| compound | space group | case | theory | remark | result | experiment |
|---|---|---|---|---|---|---|
| Mg2Sc3Ag | P4/mmm | - | r²SCAN+D3(BJ)-ATM | - | ΔEf -0.13 eV/atom | - |
| wurtzite BeO | P63mc, no. 186 | -2.25% [0001] uniaxial strain | B3PW91 | - | theoretical band gap Eg 9.91 eV | unstrained BeO (wurtzite, P63mc): band gap 10.6 eV |
| Rh2AlAu3S6 | C2/m, no. 12 | - | MGGAC | - | electron effective mass 0.60 mₑ | - |
| CuLuO2 | P63/mmc, no. 194 | - | DFT (LDA) | - | theoretical band gap Eg 2.41 eV | - |
| Cd2Ti | P4/nmm, no. 129 | - | DFT (r2SCAN) | - | Drude plasma energy ħω_p averaged over directions 4.984 eV; basal-plane Drude plasma energy ħω_p 5.315 eV; intraband plasma frequency ωp (E ∥ c) 4.243 eV; orientationally averaged ρλ figure of merit 14.24 10⁻¹⁶ Ω m²; ρ0λ within the basal plane 13.18 10⁻¹⁶ Ω m²; ρλ product along [001] 16.99 10⁻¹⁶ Ω m² | - |
| ordered BCl1.5I1.5 | P-6, no. 174 | external pressure of 1.5 GPa | r²SCAN+D3(BJ) | without LO-TO splitting | ω_max(Γ) 923 cm-1 | - |
| PdTe | P42/mmc, no. 131 | - | mTASK | - | average DOS within approximately ±0.2 eV of the Fermi level 0.119 states/eV per atom | - |
| Nb6RhAu | Pm-3 | - | DFT (PBEsol) | - | Hill-averaged Poisson ratio 0.318; longitudinal acoustic velocity (polycrystalline average) 5.582 km s⁻¹; polycrystalline transverse sound velocity 2.882 km s⁻¹; Debye temperature from elastic constants 373.8 K | - |